First-principles data

At the rev-vdW-DF2 level, V₅Pt in No. 65 shows a DOS near E_F (about ±0.2 eV) of 0.862 states/eV per atom. At the PBEsol level, ordered PbSi₀.₂₅Ge₀.₇₅ in No. 156 shows a DOS near E_F (about ±0.2 eV) of 0.193 states/eV per atom. According to TPSS, InWO₄ in No. 65 has a DOS near E_F (about ±0.2 eV) of 0.208 states/eV per atom. At the HSE06 level, RuPt₄ in No. 87 shows a DOS near E_F (about ±0.2 eV) of 0.808 states/eV per atom, a Voigt–Reuss–Hill shear modulus of 112.3 GPa, a VRH-averaged elastic modulus E of 298.8 GPa, a single-crystal elastic constant C11 of 428.9 GPa, a single-crystal elastic constant C12 of 218.0 GPa and a single-crystal elastic constant C13 of 235.8 GPa. At the LAK level, MgTi₂Ir₃ in No. 123 shows a DOS near E_F (about ±0.2 eV) of 0.487 states/eV per atom. According to r2SCAN, LaGd₂In₃ in No. 123 has a DOS near E_F (about ±0.2 eV) of 0.620 states/eV per atom, a spin polarization near the Fermi level of 17.25 %, a Voigt–Reuss–Hill shear modulus of 30.18 GPa, a VRH-averaged elastic modulus E of 76.18 GPa, a single-crystal elastic constant C11 of 69.97 GPa and a single-crystal elastic constant C12 of 34.39 GPa. At the LDA level, PtNiAgAl₃ in No. 99 shows a DOS near E_F (about ±0.2 eV) of 0.290 states/eV per atom. At the LDA+SOC level, B2 LuZn in No. 221 shows a DOS near E_F (about ±0.2 eV) of 0.943 states/eV per atom and an average v_F of 3.349 10⁵ m/s. When ZrN (Fm-3m) is measured, the plasma energy is 8.08 eV (film, Drude-Lorentz fit to a published dielectric function). According to r2SCAN, cubic zirconium nitride (-1.6% isotropic strain within the (110) plane) has a DOS near E_F (about ±0.2 eV) of 0.315 states/eV per atom, an average v_F of 10.49 10⁵ m/s, an intraband plasma frequency ω_p (isotropic average) of 8.961 eV, a (ρλ)_avg over directions of 6.723 10⁻¹⁶ Ω m², a strain energy per atom of 9.629 meV/atom and a mean in-plane stress (negative in compression) of -8.443 GPa. According to PBEsol, SnPb₅Si₂ in No. 38 has a DOS near E_F (about ±0.2 eV) of 0.230 states/eV per atom. According to HISS, La₂RuGaSb in No. 123 has a DOS near E_F (about ±0.2 eV) of 0.220 states/eV per atom. At the r2SCAN level, In3NPAs in P3m1 (at 2 GPa) shows a DOS near E_F (about ±0.2 eV) of 0.096 states/eV per atom. At the HSE06 level, WMnNiAl in No. 216 (+4.5% shear deformation between [001] and [110]) shows a DOS near E_F (about ±0.2 eV) of 0.629 states/eV per atom, an average v_F of 4.154 10⁵ m/s, a strain energy per atom of 11.33 meV/atom and a shear stress σ_s of 6.332 GPa. According to HSE06, RuPt in No. 123 (+4.5% shear deformation between [100] and [001]) has a DOS near E_F (about ±0.2 eV) of 1.055 states/eV per atom, an average v_F of 5.879 10⁵ m/s, a strain energy per atom of 19.70 meV/atom and a shear stress σ_s of 9.988 GPa. According to HSE06, scandium digermanide in No. 63 (+2% isotropic strain within the (001) plane) has a DOS near E_F (about ±0.2 eV) of 0.381 states/eV per atom, a strain energy per atom of 7.284 meV/atom and a mean in-plane stress (negative in compression) of 3.073 GPa. According to BEEF-vdW, Ru₂Ge in No. 225 has a DOS near E_F (about ±0.2 eV) of 1.444 states/eV per atom and an average v_F of 4.075 10⁵ m/s.